## Zr2Zn3Ga (Fmmm), (111) surface
r2SCAN results
remark: on (111), C next to Zr, H to Zn and Zr
r2SCAN CH4* dissociation barrier: 0.83 eV
r2SCAN CH4(g) dissociative chemisorption barrier: 0.602 eV
transition-state energy ETS for dissociative adsorption of CH4 (r²SCAN): 0.60 eV

## zincblende magnesium telluride, treated as non-magnetic
r²SCAN+rVV10 results
E_form: -1.0 eV/atom
experiment: MgTe (P63mc): formation enthalpy = -208 kJ/mol, or -1.08 eV/atom (powder, tabulated experimental enthalpy)